Simulation summary

ZrS2 (space group Fm-3m) was studied in WC, where its volume equals 20 Å³/atom. Within LDA, Heusler LiIrGa2 is found to have a volume of 13 Å³/atom. As measured, it has a volume of 13.53 Å³/atom (diffraction). Within HSE06@PBE, γ-GaSe ((0001) in-plane biaxial strain of +2.4%) is found to have a calculated band gap of 1.1 eV. Experiment gives unstrained GaSe (R3m) a band gap of 2.0 eV. Se (space group Pm-3m, #221) was studied in PBE+D3, where its density of states within about 0.2 eV of the Fermi level equals 0.492 states/eV per atom and its mean Fermi velocity equals 16.14 10⁵ m/s. Within PBE, ordered Mg0.5Cd0.5S (space group R-3m, #166) (-1.6% strain applied along the [11-20] axis) is found to have a calculated smallest direct gap of 1.569 eV. MgCdPb2O4 (space group I4mm, #107) was studied in r2SCAN+rVV10, where its formation energy equals -1.4 eV/atom. Nb5Si3 (space group I4/mcm, #140) was studied in SCAN, where its density of states within about 0.4 eV of the Fermi level equals 0.379 states/eV per atom. LaLuAl2O6 (space group P4/mmm, #123) was studied in SevenNet-l3i5 (machine-learned potential), where its formation energy equals -3.2 eV/atom.